Simulation summary

| Compound | Symmetry | Case | Method | off-diagonal fraction κ$_{OD}$/κ$_{L}$ at 300 K (phonon Boltzmann transport, MLFF) [%] | Four-phonon scattering rate normalized to the total rate for heat-carrying phonons at 300 K (BTE with MLP force constants) [%] | Phonon mean free path at 50% cumulative lattice thermal conductivity at 300 K (BTE, machine-learning potential) [nm] | aa component of the lattice thermal conductivity tensor at 300 K (phonon Boltzmann equation, ML interatomic potential) [W/m·K] | bb component of the lattice thermal conductivity tensor at 300 K (BTE with MLIP force constants) [W/m·K] | κ$_{L}$ along c at 300 K (MLIP-BTE) [W/m·K] | lab value |
|---|---|---|---|---|---|---|---|---|---|---|
| Mg2CdAs2 | I41/acd | temperature: 300 | Boltzmann equation in PET-MAD, on a structure that the potential relaxed and DFT didn't | 23.39 | 5.7 | 60.3 | 1.15 | 1.15 | 1.01 | - |
| CaCo$_{2}$O$_{4}$ | P2/m, no. 10 | temperature: 300 | Boltzmann equation in PET-MAD, on a structure that the potential relaxed and DFT didn't | 1.00 | 4.0 | 23.5 | 25.79 | 30.67 | 11.73 | - |
| HfLuN$_{3}$Zn | R3m, no. 160 | temperature: 300 | Boltzmann equation in PET-MAD, on a structure that the potential relaxed and DFT didn't | 2.00 | 8.0 | 47.3 | 11.99 | 11.99 | 9.87 | - |
| CsNiO$_{2}$ | C2/m, no. 12 | temperature: 300 | Boltzmann equation in PET-OMat, on a structure that the potential relaxed and DFT didn't | 7.45 | 16.3 | 6.0 | 0.78 | 0.61 | 7.05 | - |
| magnesium metavanadate | C2/m, no. 12 | temperature: 300 | Boltzmann equation in PET-MAD, on a structure that the potential relaxed and DFT didn't | 12.29 | 7.9 | 5.0 | 4.17 | 6.24 | 3.87 | - |
| cadmium tin phosphide | I$\bar{4}$2d, no. 122 | temperature: 300 | Boltzmann equation in PET-MAD, on a structure that the potential relaxed and DFT didn't | 0.66 | 15.6 | 339.5 | 17.33 | 17.33 | 17.77 | thermal conductivity = 14 W/(m K) (chalcopyrite, 300 K) |
| Al$_{2}$As$_{3}$InSeZn | Pm, no. 6 | temperature: 300 | Boltzmann equation in PET-MAD, on a structure that the potential relaxed and DFT didn't | 0.55 | 8.0 | 175.3 | 10.56 | 11.14 | 10.32 | - |
| PdPtS$_{2}$ | Pmmm, no. 47 | temperature: 300 | Boltzmann equation in PET-MAD, on a structure that the potential relaxed and DFT didn't | 0.00 | 8.0 | 133.3 | 41.14 | 55.38 | 36.83 | - |
| Pb7Bi4Te11Se2 | P-1 | temperature: 300 | Boltzmann equation in PET-MAD, on a structure that the potential relaxed and DFT didn't | 36.78 | 8.5 | 18.6 | 0.70 | 0.66 | 0.65 | - |
| B4AsP3 | P-43m | temperature: 300 | Boltzmann equation in PET-MAD, on a structure that the potential relaxed and DFT didn't | 0.16 | 3.3 | 900.7 | 345.89 | 345.89 | 345.89 | - |
| Al$_{4}$As$_{4}$MgSe | I$\bar{4}$, no. 82 | temperature: 300 | Boltzmann equation in PET-MAD, on a structure that the potential relaxed and DFT didn't | 0.43 | 9.0 | 261.7 | 26.79 | 26.79 | 25.64 | - |
| KCl | P63/mmc | temperature: 300 | Boltzmann equation in PET-MAD, on a structure that the potential relaxed and DFT didn't | 6.66 | 23.9 | 7.8 | 2.38 | 2.38 | 3.20 | KCl (Fm-3m): thermal conductivity = 6.7 W/(m K) (295 K, experimental value quoted from Sirdeshmukh's Alkali Halides handbook), thermal conductivity = 6.53 W/(m K) (315 K) |